First-principles data

With DFT-HSE06, we obtain for triclinic AlC4O2F2 (space group P-1) (with the lattice vectors of TlC4O2F2) a calculated band-gap energy of 0.00 eV.
With DFT-PBEsol, we obtain for BaCuGa3 (space group I4mm) (+1.6% biaxial strain in the (001) plane) a calculated band-gap energy of 0.00 eV.
Calculations on rhombohedral Ca3MgC4N8 (space group R-3m) with DFT-PBEsol yield a calculated band-gap energy of 3.52 eV.
Calculations on Mg2AlBiO6 (space group R3) with HSEsol yield a calculated band-gap energy of 3.18 eV.
Calculations on cubic ordered Ta0.5Nb0.5W0.5Mo0.5 (space group P-43m) with HSE12s yield a calculated band-gap energy of 0.00 eV.
Calculations on monoclinic Y5Nb2O12 (space group C2/m) with vdW-DF-cx yield a calculated band-gap energy of 0.00 eV.
With PBE0, we obtain for Na2K2ZnBi2 (space group R-3m) a calculated band-gap energy of 1.45 eV.
With HSE03, we obtain for rhombohedral BSe (space group R-3m) a calculated band-gap energy of 2.62 eV.
With DFT-PBEsol, we obtain for rhombohedral Ta2Nb2VC5 (space group R3m) (+1.5% (0001) biaxial strain) a calculated band-gap energy of 0.00 eV.
Calculations on cubic Cs6TeSO8F2 (space group F-43m) (-3% (111) biaxial strain) with DFT-PBEsol yield a calculated band-gap energy of 2.39 eV.
With PBE0@PBE, we obtain for tetragonal CsO4Cl (space group P4_2/nmc) a calculated band-gap energy of 8.46 eV.
With DFT-HSE06, we obtain for rhombohedral LaYScAlO6 (space group R3) a calculated band-gap energy of 6.27 eV.
Calculations on orthorhombic Nb2Ni (space group Cmmm) (Amm2 ordering) with DFT-HSE06 yield a calculated band-gap energy of 0.00 eV.
Calculations on trigonal MgAl2SnO6 (space group P-3m1) (pressure: 4.5 GPa) with HSE06+D3 yield a calculated band-gap energy of 1.68 eV.
With Hartree-Fock, we obtain for PbCd3SeTe3 (space group Pmm2) a calculated band-gap energy of 6.59 eV.
With HSE06+D3, we obtain for C14H10Br2 (space group P21/c) (at 0.5 GPa) a calculated band-gap energy of 4.58 eV.
With DFT-HSE06, we obtain for SrLi2Se2 (space group I41/amd) a calculated band-gap energy of 3.34 eV.
With DFT-HSE06, we obtain for monoclinic ordered Pb2Se2.5S0.5 (space group C2/m) a calculated band-gap energy of 0.00 eV.
With DD-PBE0, we obtain for hexagonal N (space group P6_3/mmc) (pressure: 1 GPa) a calculated band-gap energy of 13.50 eV. Measurements on N2 (Pa-3) find an optical gap of 8.5 eV (film, 6 K, VUV absorption).
With DD-r²SCANH, we obtain for monoclinic C6Cl2N2S4 (space group P2_1/c) (pressure: 6 GPa) a calculated band-gap energy of 0.89 eV.
With DFT-PBEsol, we obtain for hexagonal RhRu7 (space group P-6m2) (pressure: 10 GPa) a calculated band-gap energy of 0.00 eV.
With r²SCAN+SOC, we obtain for SrMgAg2In2 (space group P-3m1) (+1% biaxial strain in the (0001) plane, other dimensions held) a calculated band-gap energy of 0.00 eV.
With DFT-PBEsol, we obtain for orthorhombic Fe3Co3PdNi5 (space group Pmm2) (pressure: 16 GPa) a calculated band-gap energy of 0.00 eV.
With DFT-HSE06, we obtain for C4Si (space group R3m) (+2.4% uniaxial strain along [0001]) a calculated band-gap energy of 2.08 eV.